Computed values

When tetramanganese nitride in Pm-3m, cubic is calculated with r2SCAN (remark: doubtful), the volume is 12.7 Å³ per atom. Experiment gives it a volume of 11.57 Å³/atom (diffraction).

When Sn6AuAg2Ni3Pd3 in R3, rhombohedral ((10-10) biaxial strain, ε = +1%) is calculated with PBEsol, the volume is 17.9 Å³ per atom.

We ran PBEsol on InPt2Np2 in P4/mbm, tetragonal (remark: not the ground state) and found that its DOS within ~0.2 eV of EF is 3.164 states/eV per atom, its spin polarisation near the Fermi level is 81.54 % and its maximum local spin moment is 3.289 μ_B.

We ran r2SCAN on AuHg2InS4 in Pmn21 and found that its theoretical density is 6.878 g cm⁻³, its average nearest-neighbor distance is 2.432 Å, its cell length a is 8.424 Å, its cell length b is 7.145 Å, its c-axis length is 6.748 Å and its mean distance d_avg of the 4 nearest atoms from the Au site is 2.688 Å.

When Hg2Zn3SeTe4 in R3m, rhombohedral is calculated with SevenNet-0 (machine-learned potential), the incompressibility is 40 GPa.

When copper selenophosphate in Pmn21, orthorhombic is calculated with HSE06, the computed Eg is 1.29 eV. Measurements on it find a band gap of 1.4 eV (powder, 295 K, diffuse reflectance).

When Na3Sr3Sb2Bi in P-62m, hexagonal is calculated with HSE06, the computed minimum vertical band gap is 1.211 eV and the harmonic average of the effective mass of holes over crystal directions is 0.271 m_e.

We ran MACE-MPA-0 (machine-learned potential) on FeMn5Co6 in C2/m, monoclinic and found that its volume is 11.0 Å³ per atom.

When AgCu in P21/m, monoclinic is calculated with EAM (force field) (remark: doubtful), the volume is 14.9 Å³ per atom.

We ran MS2 on VBPO in P4/nmm, tetragonal and found that its DOS within ~0.2 eV of EF is 0.303 states/eV per atom, its spin polarisation near the Fermi level is 66.53 % and its maximum local spin moment is 2.222 μ_B.

When RuMn5Pt6 in C2/m, monoclinic is calculated with PBEsol (remark: not the ground state), the magnetic moment per atom is 1.50 μB/atom.

When Ni7Sn3 in C2/m is calculated with MACE-MPA-0 (machine-learned potential), the frequency of the lowest Γ-point optical mode (negative values denote imaginary frequencies) is 77.59 cm^-1.